Simulation summary

Within PBEsol, InGa3N3As [P3m1] is found to have an atomic volume of 15 A^3/atom. ZnSiN2 [P-6m2] was studied in PET-MAD-S 1.6 (machine-learned potential), where its atomic volume equals 12 A^3/atom. InB7N8 [Cmm2] was studied in PET-OMat-S+D3(BJ) (machine-learned potential), where its atomic volume equals 10 A^3/atom. In the lab, unstrained GeS (Pnma) shows a volume of 20.54 Å³/atom (diffraction). orthorhombic GeS [Pnma] (-1% biaxial strain in the (100) plane) was studied in rev-vdW-DF2, where its atomic volume equals 20 A^3/atom.